Simulation summary

Within PBEsol, CaPbHf$_{2}$O$_{6}$ (space group P4/mmm) (remark: doubtful) is found to have an electron band mass of 0.46 m₀.
Within LDA, VWSi$_{4}$ (space group F222) (constrained to the TiWSi$_{4}$ lattice) is found to have a mean density of states in a window of roughly ±0.2 eV centred on E$_{F}$ of 0.546 states/eV per atom.
Within PBEsol, antiperovskite Ca$_{3}$SnO (space group Pm$\bar{3}$m) is found to have a formation energy from the elements of -1.70 eV per atom.
PbTiO2S (space group Pmm2) (at 3 GPa) was studied in PBEsol, where its ΔV/V equals -4.919 %.
Within SCAN, ordered In$_{0.2}$Ga$_{0.8}$P (space group R3m) is found to have a volume of 21.2 A^3/atom.
Within PBE, rock-salt NbC (space group Fm-3m) (at 10 GPa) is found to have a volume of 10.9 A^3/atom. Experimentally, NbC (Fm-3m) at ambient pressure has a volume of 11.16 Å³/atom (diffraction).
ordered In$_{1.5}$Ga$_{0.5}$O$_{3}$ (space group R3) (-1.2% biaxial strain parallel to (11$\bar{2}$0)) was studied in PET-MAD-S 1.6 (machine-learned potential), where its E$_{strain}$ equals 3.146 meV atom⁻¹ and its average in-plane stress (tensile positive) equals -3.547 GPa.
Within MACE-MPA-0 (machine-learned potential), Cd3Zn5O8 (space group Amm2) is found to have a formation energy from the elements of -1.39 eV per atom.
ordered InP$_{0.5}$As$_{0.5}$ (space group P$\bar{4}$m2) (+1.5% uniaxial deformation along [001]) was studied in PET-OMat-S (machine-learned potential) (remark: without LO-TO splitting), where its ω$_{max}$(Γ) equals 280 cm-1.
Within PBEsol, CrBi$_{2}$SnO$_{6}$ (space group R3) is found to have a formation energy from the elements of -1.43 eV per atom.
Hf$_{3}$Ta$_{2}$Al$_{3}$ (space group P6$_{3}$/mcm) was studied in PBE, where its mean density of states in a window of roughly ±0.4 eV centred on E$_{F}$ equals 0.649 states/eV per atom.
Within PBEsol, MgZn5O6 (space group P3m1) is found to have an a of 3.247 Å, a cell length c of 15.59 Å, a ρ$_{calc}$ of 5.218 g/cm³, a mean nearest-neighbour distance of 1.973 Å, a shortest center-to-vertex distance in the O coordination polyhedron of 1.961 Å and a largest O–ligand distance in the first coordination shell of 1.984 Å.
Si$_{3}$C (space group P$\bar{4}$m2) (under biaxial strain of +3.6% in the (001) plane, other dimensions fixed) was studied in LDA, where its wavenumber of the lowest-lying optical phonon at the Brillouin zone centre (negative if imaginary) equals 201.9 cm-1.
Within TPSS, tungsten carbide (space group P$\bar{6}$m2) (constrained to the NbC lattice) is found to have a mean density of states in a window of roughly ±0.2 eV centred on E$_{F}$ of 0.167 states/eV per atom and an average Fermi velocity of 4.639 10⁵ m/s.
Heusler LiIrGa$_{2}$ was studied in r²SCAN, where its volume equals 13.7 A^3/atom. When it is measured, the volume is 13.53 Å³/atom (diffraction).
NbW2Mo3C6 (space group P3m1) (+4.5% uniaxial strain along [11-20]) was studied in MACE-MPA-0 (machine-learned potential), where its E$_{strain}$ equals 28.51 meV atom⁻¹ and its uniaxial stress (tension positive) equals 19.01 GPa.
Li$_{4}$GeCO$_{6}$ (space group C2) was studied in r2SCAN+rVV10, where its electron band mass equals 1.30 m₀.
ordered Sn$_{0.5}$Si$_{0.5}$O$_{2}$ (space group Cmmm) (-1.2% biaxial strain parallel to (010)) was studied in RPBE, where its calculated E$_{gap}$ equals 1.50 eV.
Within PBE, rocksalt indium(III) nitride (space group Fm$\bar{3}$m) (constrained to the HfN lattice) is found to have an incompressibility of 265 GPa. Measurements on InN (rock-salt, Fm-3m) find a bulk modulus of 163 GPa (high-pressure phase, zero-pressure value, energy-dispersive XRD).
Within GFN1-xTB (tight binding), Mo4S7Se (space group Pm) (remark: doubtful: it relaxed to a cell whose proportions differ from the given one's by over 8%) is found to have a volume of 18.2 A^3/atom.
FePtPdNi (space group Pmmm) (+0.75% biaxial strain parallel to (010)) was studied in PET-OMat-S (machine-learned potential), where its E$_{strain}$ equals 1.032 meV atom⁻¹ and its average in-plane stress (tensile positive) equals 1.611 GPa.
Within PBEsol, AlNbO4 (space group P21/c) is found to have an a of 4.815 Å, a b-axis lattice constant of 4.868 Å, a cell length c of 4.820 Å, a ρ$_{calc}$ of 5.408 g/cm³, a mean nearest-neighbour distance of 1.919 Å and a cell angle beta (conventional cell) of 91.68 deg.
LaAlO3 (space group I4/mcm) was studied in PET-OMat-S (machine-learned potential), where its volume equals 11.1 A^3/atom. Experimentally, LaAlO3 (Pm-3m) has a volume of 11.08 Å³/atom (diffraction).
Sc3RuC4 (space group Immm) was studied in PBEsol, where its formation energy from the elements equals -0.56 eV per atom.